DFT results

| formula | space group | system | theory | result | lab value |
|---|---|---|---|---|---|
| trigonal KCrS₂O₈ | P3̄, no. 147 | - | OFR2 | total magnetic moment per atom 0.2 μB per atom | saturation moment per atom = 0.25 μB (powder, 1.8 K, magnetisation against field) |
| rhombohedral BaSr₂CaZr₂Ti₂O₁₂ | R3m, no. 160 | - | DFT (PBEsol) | heat of formation -3.3 eV per atom | - |
| tetragonal Cs₂InCl₅ | P4/mmm, no. 123 | - | AM05 | calculated direct band gap 3.070 eV | - |
| In3Ga2As5 | C2 | +2.4% biaxial strain in the (100) plane, other dimensions held | DFT (PBEsol) | strain energy E_s 11.66 meV atom⁻¹; average in-plane stress (σ_xx + σ_yy)/2 (tensile > 0) 3.024 GPa | - |
| monoclinic Ba₂Ru₃O₈ | C2/m, no. 12 | (001) in-plane biaxial strain of -1.2% | DFT-LDA | calculated band gap E_g 0.0 eV | - |
| monoclinic CrCo₂ | Cm, no. 8 | at a pressure of 12 GPa | PET-OMat-S (machine-learned potential) | cell volume per atom 10 A^3/atom | - |
| orthorhombic PbMg₂Se₂Te | Immm, no. 71 | uniaxially strained by +0.75% along [001] | B3PW91 | calculated direct band gap 2.189 eV | - |
| trigonal Zr₂PtS₆ | P3̄m1, no. 164 | - | rev-vdW-DF2 | cell volume per atom 21 A^3/atom | - |